Computed values

Task: estimate the optB88-vdW result for Hg<sub>3</sub>Se<sub>2</sub>Br<sub>2</sub> in No. 12.
Answer: enthalpy of formation -0.32 eV/atom

Task: estimate the RPBE result for CaZn<sub>2</sub>P<sub>2</sub> in No. 164.
Answer: enthalpy of formation -0.70 eV/atom

Task: estimate the r2SCAN meta-GGA result for NaYbS2 in R-3m (remark: in a magnetic state that probably isn't this functional's lowest, since another run in it finds one of lower formation energy).
Answer: enthalpy of formation -1.82 eV/atom

Task: estimate the SCAN result for α-MnMoO<sub>4</sub>.
Answer: enthalpy of formation -2.12 eV/atom
Measurements on MnMoO4 (C2/m) find a formation enthalpy of -284.8 kcal/mol (298 K, solution calorimetry).

Task: estimate the r2SCAN0 result for ZnSe.
Answer: enthalpy of formation -0.98 eV/atom
Experiment gives it a formation enthalpy of -38 kcal/mol (298 K).

Q: What does r2SCAN0 give for CsYCdSe<sub>3</sub> in No. 63?
A: The enthalpy of formation is -1.71 eV/atom.

Q: What does r2SCAN-L give for trigonal Cs<sub>3</sub>Bi<sub>2</sub>Br<sub>9</sub>?
A: The enthalpy of formation is -1.38 eV/atom.

Q: What does r2SCAN meta-GGA give for A-type Ce<sub>2</sub>O<sub>3</sub>?
A: The enthalpy of formation is -3.63 eV/atom.
In experiments on it, the formation enthalpy is -1800 kJ/mol (hexagonal, 298.15 K).

Task: estimate the rVV10 result for CsCl-type YCu.
Answer: enthalpy of formation -0.28 eV/atom
Measurements on it find a formation enthalpy of -39 kJ/mol.

Task: estimate the LAK result for MnSiO3 in P21/c.
Answer: enthalpy of formation -2.66 eV/atom
Experimentally, MnSiO3 (P-1) has a formation enthalpy of -1320.9 kJ/mol, or -2.738 eV/atom (298 K).

Q: What does HSE06 hybrid DFT give for CsSnI<sub>3</sub> in No. 62 (remark: it relaxed far from the starting structure)?
A: The enthalpy of formation is -1.03 eV/atom.

Q: What does revPBE give for ferroelectric LiNbO<sub>3</sub> in No. 161?
A: The enthalpy of formation is -2.43 eV/atom.
In experiments on it, the formation enthalpy is -1342 kJ/mol (rhombohedral, powder, 298 K, oxide melt solution calorimetry with thermochemical cycle).

Task: estimate the RPBE result for demicheleite-(Cl) (BiSCl) in Pnma (remark: it relaxed far from the starting structure).
Answer: enthalpy of formation -0.64 eV/atom
When it is measured, the formation enthalpy is -207.5 kJ/mol, or -0.7169 eV/atom (powder, 298 K, decomposition pressure measurements).

Q: What does r2SCAN+rVV10 give for 3R-ZrCl2 in R3m?
A: The enthalpy of formation is -2.04 eV/atom.
Measurements on ZrCl2 (phase not stated) find a formation enthalpy of -502 kJ/mol, or -1.734 eV/atom (298.15 K).

Q: What does DFT-LDA give for NdB<sub>6</sub> in No. 221?
A: The enthalpy of formation is -0.48 eV/atom.
Experimentally, NdB6 (Pm-3m) has a formation enthalpy of -327 kJ/mol (at 298 K).

Q: What does PBE+D3 give for TbFeO<sub>3</sub> in No. 62?
A: The enthalpy of formation is -2.48 eV/atom.
When it is measured, the formation enthalpy is -1384 kJ/mol, or -2.869 eV/atom (compiled experimental thermochemistry).

Task: estimate the r2SCAN meta-GGA result for h-YMnO<sub>3</sub> in No. 185.
Answer: enthalpy of formation -3.03 eV/atom

Q: What does RPBE give for YTe<sub>3</sub> in No. 63 (remark: it relaxed far from the starting structure)?
A: The enthalpy of formation is -0.90 eV/atom.

Task: estimate the HSEsol result for NaCl-type SrTe.
Answer: enthalpy of formation -1.97 eV/atom

Task: estimate the r2SCAN meta-GGA result for GdPd3 in Pm-3m.
Answer: enthalpy of formation -0.84 eV/atom
Experiment gives it a formation enthalpy of -319 kJ/mol (powder, direct synthesis calorimetry).

Q: What does r2SCANh give for MoBr<sub>3</sub> in No. 59?
A: The enthalpy of formation is -0.88 eV/atom.
Experiment gives MoBr3 (phase not stated) a formation enthalpy of -284 kJ/mol (298 K).

Task: estimate the HSE06+D3 result for Tl<sub>4</sub>CdI<sub>6</sub> in No. 128.
Answer: enthalpy of formation -0.70 eV/atom

Q: What does vdW-DF-cx give for DyCuGe in No. 186?
A: The enthalpy of formation is -0.75 eV/atom.

Q: What does r2SCAN+rVV10 give for B33 ZrNi?
A: The enthalpy of formation is -0.45 eV/atom.
When ZrNi (Cmcm) is measured, the formation enthalpy is -97.1 kJ/mol (powder, calorimetry).

Q: What does DFT (PBE) give for Rh<sub>2</sub>VSn in No. 139?
A: The enthalpy of formation is -0.40 eV/atom.

Q: What does PBE+D3 give for AlB2-type MgB<sub>2</sub> in No. 191?
A: The enthalpy of formation is -0.18 eV/atom.
As measured, MgB2 (P6/mmm) has a formation enthalpy of -13.3 kcal/mol (298 K).

Q: What does HSEsol give for TiBr<sub>2</sub> in No. 164?
A: The enthalpy of formation is -1.47 eV/atom.
Measurements on it find a formation enthalpy of -397.5 kJ/mol, or -1.373 eV/atom (298 K).

Q: What does OFR2 give for Ru2CeSi2 in I4/mmm, no. 139?
A: The enthalpy of formation is -0.85 eV/atom.

Q: What does RPBE give for K<sub>3</sub>NaSn<sub>3</sub>Se<sub>8</sub> in No. 125?
A: The enthalpy of formation is -0.76 eV/atom.

Q: What does r2SCAN0 give for Nb<sub>5</sub>Ga<sub>3</sub> in No. 140?
A: The enthalpy of formation is -0.52 eV/atom.
Experiment gives it a formation enthalpy of -212 kJ/mol, or -0.2747 eV/atom (powder, high-temperature direct synthesis calorimetry).

Task: estimate the HSEsol result for CsCuS<sub>6</sub> in No. 2.
Answer: enthalpy of formation -0.40 eV/atom

Q: What does BLYP give for beta-GeS2 in P21/c (remark: it relaxed far from the starting structure)?
A: The enthalpy of formation is -0.33 eV/atom.
When it is measured, the formation enthalpy is -125 kJ/mol (at 298 K, by fluorine bomb calorimetry).